DFT results

Formula & Symmetry & observed & Method & Remark & Volume [Å³/atom] \\
\hline
Ta4Cu3 & P6/mmm & - & HSEsol & - & 15 \\
KSO4 & P-1, #2 & volume = 14.60 Å³/atom (diffraction) & HSE06 hybrid DFT & doubtful: it relaxed to a cell whose proportions differ from the given one's by over 8% & 16 \\
Sc4SbTeS3 & Cm, #8 & - & HSE06 hybrid DFT & - & 23 \\
ScTaO4 (scandium tantalum oxide) & Pmn2_1, #31 & - & DFT (PBEsol) & - & 19 \\
ScSbSe3 & R3m, #160 & - & r²SCAN+D3(BJ) & - & 25 \\
Li4LaSb3O8 & I4mm, #107 & - & DFT (PBEsol) & - & 13 \\
Mo3Pb & Pm-3n & - & DFT (PBEsol) & - & 17 \\
Ti2Ge (titanium germanide) & P-62m, #189 & - & r2SCAN meta-GGA & - & 16 \\
Y-Ni-Ga compound YNi2Ga & P6_3/mmc, #194 & - & DFT (PBEsol) & - & 16 \\
TiO2 (titanium oxide) & P6_3/mmc, #194 & TiO2 (P42/mnm): volume = 10.39 Å³/atom (300 K, diffraction) & HSE06 hybrid DFT & - & 24 \\
Hf2ZrRu9C3 (hafnium zirconium ruthenium carbide) & P-3m1, #164 & - & r2SCAN meta-GGA & - & 13 \\
Sr4ZnCdGe4O2S12 & P-4, #81 & - & r2SCAN meta-GGA & - & 24 \\
Au-Sn compound Au5Sn & C2/m, #12 & Au5Sn (R32): volume = 17.88 Å³/atom (diffraction) & TPSS & - & 18 \\
Pt-Pd-Cu compound Pt2PdCu3 & P4/mmm, #123 & - & r2SCAN meta-GGA & - & 13 \\
BeCd2HgTe4 & I-42m & - & r2SCAN meta-GGA & - & 32 \\
Sr3CaCd4P6 (strontium calcium cadmium phosphide) & Cm, #8 & - & DFT (PBEsol) & - & 23 \\